{"compound": "Ba6AuInN2", "space_group": "Amm2", "method": "r²SCAN", "calculated electronic band gap [eV]": 0.00}
{"compound": "Li5NBr2", "space_group": "Immm, No. 71", "method": "the Bethe-Salpeter equation (on r2SCAN's bands)", "lowest singlet exciton binding energy from the Bethe–Salpeter equation [eV]": 0.552}
{"compound": "LaB5O9", "space_group": "P21/c", "method": "r²SCAN", "cell volume per atom [Å^3/atom]": 9.9, "measured": "volume = 9.90 Å³/atom (diffraction)"}
{"compound": "SnCs2O2", "space_group": "P212121, No. 19", "method": "r2SCAN+rVV10 with independent particles and HSE06's gap, where absorption reaches 1 per μm", "photon energy at which the absorption coefficient reaches 1 μm⁻¹ [eV]": 2.88}
{"compound": "ThCd2", "space_group": "P6/mmm", "method": "r²SCAN", "net magnetization [μB per atom]": 0.00}
{"compound": "NaLaSe2", "space_group": "R-3m", "method": "r²SCAN", "density ρ [g/cc]": 4.64, "decomposition energy ΔE_d (compound minus competing phases) [meV per atom]": -61, "energy of cohesion [eV per atom]": 4.54}
{"compound": "Cs3RhClF5", "space_group": "Cm", "method": "r2SCAN+rVV10", "E_form [eV per atom]": -2.50}
{"compound": "La2Be2O5", "space_group": "C2/c", "method": "HSE", "calculated minimum direct energy gap [eV]": 5.70}
{"compound": "AlB2-type ZrB2", "space_group": "P6/mmm, No. 191", "method": "GGA-PBEsol", "fully quasi-harmonic average linear thermal expansivity at 300 K using the PBEsol functional [×10⁻⁶ K⁻¹]": 4.9, "fraction of the positive thermal expansion canceled by negative-Grüneisen modes at 300 K (PBEsol) [%]": 0.0, "measured": "linear thermal expansion coefficient = 6.8 10⁻⁶/K (AlB2 type)"}
{"compound": "β-ZrSi", "space_group": "Cmcm, No. 63", "method": "r²SCAN", "electrical resistivity of a square nanowire 8 nm wide at 300 K (r2SCAN) [micro-ohm cm]": 32.4}
{"compound": "TaInPb2O6", "space_group": "R3, No. 146", "method": "r²SCAN", "cell volume per atom [Å^3/atom]": 13.9}
{"compound": "Ti4CNH2", "space_group": "R-3m, No. 166", "method": "r²SCAN", "net magnetization [μB per atom]": 0.00}
{"compound": "PtPd4ScH4", "space_group": "Cmmm, No. 65", "method": "GGA-PBEsol", "cell volume per atom [Å^3/atom]": 10.1}
{"compound": "Tl4MoO5", "space_group": "C2", "method": "r²SCAN", "cell volume per atom [Å^3/atom]": 19.1}
{"compound": "BaTi2O5", "space_group": "C2", "method": "r²SCAN", "maximum longitudinal piezoelectric stress coefficient [C m⁻²]": 1.65, "maximum longitudinal piezoelectric coefficient d_33 [pC/N]": 9.9, "maximum longitudinal piezoelectric voltage coefficient [mV m/N]": 37.7, "highest piezoelectric charge constant in shear [pC/N]": 10.4, "d_h [pC/N]": 3.9, "highest piezoelectric coupling k² for thickness-longitudinal vibration [%]": 4.6}
{"compound": "TmHg2Zn", "space_group": "Fm-3m", "method": "GGA-PBEsol", "density ρ [g/cc]": 13.10, "total DOS at the Fermi energy [per eV per atom]": 0.28}
{"compound": "InHgMo2Ti4", "space_group": "Pmmm, No. 47", "method": "r²SCAN", "density ρ [g/cc]": 8.43, "decomposition energy ΔE_d (compound minus competing phases) [meV per atom]": 227, "total DOS at the Fermi energy [per eV per atom]": 1.08}
{"compound": "W2LiNaN2F8", "space_group": "P1, No. 1", "method": "GGA-PBE", "density ρ [g/cc]": 4.51, "decomposition energy ΔE_d (compound minus competing phases) [meV per atom]": 13, "energy of cohesion [eV per atom]": 5.05}
{"compound": "Li2NaBr3", "space_group": "P-3m1, No. 164", "method": "GGA-PBEsol", "isochoric thermal pressure coefficient γ_V at 300 K calculated with PBEsol [MPa/K]": 3.68}
{"compound": "W2LaCsO8", "space_group": "P4/nnc, No. 126", "method": "r²SCAN", "density ρ [g/cc]": 6.11, "decomposition energy ΔE_d (compound minus competing phases) [meV per atom]": 9, "energy of cohesion [eV per atom]": 6.36}
{"compound": "monoclinic NaSbS2", "space_group": "C2/c, No. 15", "method": "G0W0 with the Wannier-Mott model (from r2SCAN)", "remark": "with the binding by the Wannier-Mott model", "calculated E_g^opt (G0W0+BSE) [eV]": 1.75, "measured": "optical gap = 1.73 eV (at room temperature, by diffuse reflectance, on a powder)"}
{"compound": "TiGeO4", "space_group": "Cmcm", "method": "r²SCAN", "E_form [eV per atom]": -2.43}
{"compound": "Sn2Ir", "space_group": "Fm-3m, No. 225", "method": "r²SCAN", "spectral width of the hyperbolic region [eV]": 0.00, "chroma in the L*a*b* color space": 6, "lightness L*": 73, "color coordinate a*": 2, "CIELAB b*": 6, "minimum plasma energy over polarizations [eV]": 6.00}
{"compound": "Pd2TeCl2", "space_group": "C2/c", "method": "r2SCAN+rVV10", "remark": "without LO-TO splitting", "top zone-centre optical mode [cm-1]": 319}